Calculated properties

formula, space group, case, theory, volume per atom [Å3/atom], experiment
HfTi3Si8, Amm2, -, PET-OMAD-S (machine-learned potential), 14.4, -
TiTaCo6, P4/mmm, +2.4% uniaxial strain along [100], DFT-LDA, 11.0, -
AlRu2Ti, P4/mmm, +1% uniaxial strain along [001], SevenNet-0 (machine-learned potential), 14.2, -
Cu, -, at 2.5 GPa, GFN1-xTB (tight binding), 13.5, Cu (Fm-3m) at ambient pressure: volume = 11.58 Å³/atom (diffraction)